Task: estimate the DFT (PBEsol) result for Ge₂SiN₄ [Cc, #9] (biaxially strained by -3% in the (010) plane).
Answer: a 6.551 angstrom, b lattice parameter 9.665 angstrom, lattice parameter c 5.632 angstrom, crystal density 5.241 g/cm^3, average distance from each atom to its closest neighbor 1.767 angstrom and d_min(Si–first shell) 1.730 angstrom

Q: What does rev-vdW-DF2 give for TaAuLiCl₆ [R3, #146] (under an applied pressure of 1.5 GPa)?
A: The D(E) averaged from about 0.2 eV below to about 0.2 eV above E_F is 0.634 states/eV per atom.

Q: What does PW91 give for HfSc₆MgO₁₂ [C2, #5]?
A: The hole effective mass m_h* harmonically averaged over directions is 2.916 m0.

Task: estimate the PET-OMAD-S (machine-learned potential) result for Ga₃InSb₂N₆ [P3m1, #156].
Answer: E_f 0.01 eV per atom

Task: estimate the MS2 result for AgLuPF [R3m, #160] (remark: doubtful).
Answer: hole effective mass m_h* harmonically averaged over directions 0.285 m0

Q: What does DFT (PBEsol) give for rutile VO2 [P42/mnm]?
A: The mean atomic volume is 9.6 Å3/atom.
As measured, it has a volume of 9.77 Å³/atom (diffraction).

Q: What does GW (G₀W₀@LDA) give for Cd2ZnS3 [P3m1]?
A: The theoretical direct gap E_g,dir is 2.262 eV.

Task: estimate the PW91 result for Ge3N4 [I-43d].
Answer: theoretical bandgap 1.61 eV

Task: estimate the DFT (PBE) result for PdSr [Cmcm, #63] (lattice fixed to that of SrPb).
Answer: theoretical bandgap 0.00 eV

Task: estimate the DFT (PBE) result for FeCoPd2 [F-43m] (on the lattice of FeCoNi2).
Answer: average distance from each atom to its closest neighbor 2.443 angstrom and average distance from the Pd site to its 8 nearest neighbors 2.443 angstrom

Q: What does DFT (PBE) give for GaInAg₂S₄ [I4̄, #82] (shear strain of +5.4% between the [001] and [100] directions)?
A: The hole effective mass m_h* harmonically averaged over directions is 0.322 m0, the strain energy is 5.319 meV/atom and the shearing stress (τ) is 1.338 GPa.

Q: What does GFN1-xTB (tight binding) give for B₂NP [P6̄m2, #187] (remark: doubtful: it relaxed to a cell whose proportions differ from the given one's by over 8%; without LO-TO splitting)?
A: The highest-frequency Γ mode without LO–TO splitting is 1362 1/cm.